Computed values

| Compound | Symmetry | System | lab value | Method | Remark | Result |
|---|---|---|---|---|---|---|
| InBrI2 | P-1, triclinic | - | - | HSE06+D3 | - | volume 44.9 Å3/atom |
| Ti2VRh | P4/mmm, tetragonal | - | - | r2SCAN | - | volume 14.7 Å3/atom |
| BeO | Fm-3m, cubic | - | BeO (P63mc): volume 6.90 Å³/atom (diffraction) | PBEsol | - | volume 5.9 Å3/atom |
| YSc3In2N6 | P3m1, trigonal | - | - | LDA | doubtful: it includes the strain energy of another functional's geometry | E_form -1.69 eV atom⁻¹ |
| YTlSe2 | P6_3/mmc, hexagonal | +2% biaxial strain parallel to (0001), zero out-of-plane strain | - | rev-vdW-DF2 | - | theoretical bandgap 1.22 eV |
| Zr4PdAu | Cmmm, orthorhombic | - | - | EAM (force field) | - | volume 21.6 Å3/atom |
| Ni2PdS4 | Cmmm, orthorhombic | - | - | PBEsol | - | polycrystalline shear wave velocity 2.606 km/s; Debye temperature (elastic) 352.2 K |
| Hf3BN2 | Immm, orthorhombic | (001) in-plane biaxial strain of -0.75% | - | r2SCAN+rVV10 | - | volume 12.1 Å3/atom |
| Zr2CSb | R-3m | - | - | MS1 | - | E_form -0.80 eV atom⁻¹ |
| BaFeTeO6 | P312, trigonal | - | - | PBEsol+SOC | - | maximum local spin moment 1.762 μB; largest single-atom μ_orb (magnitude) 0.003 μB |
| Lu5ScWO12 | P1, triclinic | - | - | r2SCAN | doubtful | hole effective mass (harmonic mean over directions) 2.468 m_e |
| Ba3CaTe4 | Cmmm, orthorhombic | (001) in-plane biaxial strain of +2% | - | LDA | - | strain-induced change in total energy 5.928 meV per atom; mean in-plane stress (negative in compression) 1.270 GPa |
| K2RbBiF6 | R3 | +3% biaxial strain in the (11-20) plane | - | r2SCAN | - | strain-induced change in total energy 3.301 meV per atom; mean in-plane stress (negative in compression) 0.829 GPa |
| Cu2CdGeTe4 | I-42m, tetragonal | - | - | HISS | - | volume 28.5 Å3/atom |
| Co4GeSi | P4/mmm, tetragonal | - | - | AM05 | - | magnetic moment per atom 0.19 μ_B/atom |
| CdZrSeO6 | P312, trigonal | at the lattice parameters of CdTiSeO6 | - | HSE06 | - | theoretical bandgap 3.59 eV |
| LaNiO3 | Imma, orthorhombic | [010]–[001] shear strain: +1.5% | unstrained LaNiO3 (phase not stated): band gap 0 eV (metallic, no gap) | HSE12s | - | theoretical bandgap 0.00 eV |
| Mg2CdZnO4 | Cm | - | - | r2SCAN | without LO-TO splitting | ω_max(Γ) 571 cm⁻¹ |
| Sr2ScRuO6 | Fm-3m, cubic | - | - | HSEsol | not the ground state; without LO-TO splitting | ω_max(Γ) 873 cm⁻¹ |
| TlScF6 | R-3, rhombohedral | [0001] axis strained uniaxially by +2.4% | - | PBEsol | - | volume 16.2 Å3/atom |
| TiSnS4 | P3m1, trigonal | (0001) in-plane biaxial strain of -1% | - | rVV10 | without LO-TO splitting | ω_max(Γ) 357 cm⁻¹ |
| TaW2MoAs4 | Pmm2 | - | - | PET-MAD-S 1.6 (machine-learned potential) | - | modulus of rigidity (Hill average) 103.5 GPa; Hill-averaged Young's modulus 261.9 GPa; Poisson's ratio (Voigt–Reuss–Hill average) 0.265; speed of sound (longitudinal, polycrystalline) 5.214 km/s; polycrystalline shear wave velocity 2.948 km/s; Debye temperature (elastic) 383.8 K |
| TiTeHI | R3m, rhombohedral | - | - | HSE06+D3 | - | theoretical smallest direct gap 2.087 eV |
| NaLiO | F-43m, cubic | - | - | PBEsol | - | theoretical bandgap 3.02 eV |
| kesterite Cu2ZnSnS4 | - | [001] axis strained uniaxially by -3% | - | PBEsol+D3(BJ) | - | theoretical bandgap 0.17 eV |
| Cd6S2Se3Te | P3m1, trigonal | - | - | Stillinger-Weber (force field) | - | volume 27.6 Å3/atom |
| PbBrI | R-3m, rhombohedral | pressure: 1 GPa | - | SevenNet-0+D3(BJ) (machine-learned potential) | - | volume 36.4 Å3/atom |
| Hf2C | P-3m1, trigonal | - | - | AM05 | - | volume 16.1 Å3/atom |
| Ba2AlGeP | P21/m | - | - | r2SCAN | - | lowest zone-center optical phonon frequency (negative if imaginary) 12.82 cm⁻¹ |
| MoPd4 | R-3m, rhombohedral | (0001) in-plane biaxial strain of -1.5% | - | HSE06 | - | theoretical bandgap 0.00 eV |
| Pd2AuIn3 | P-3m1, trigonal | - | - | BEEF-vdW | - | lowest zone-center optical phonon frequency (negative if imaginary) 48.00 cm⁻¹ |
| B2 CoAl | Pm-3m | - | - | LDA | - | electronic DOS in a window of about ±0.2 eV centered on the Fermi energy 0.506 states/eV per atom; average Fermi velocity 3.103 10⁵ m/s |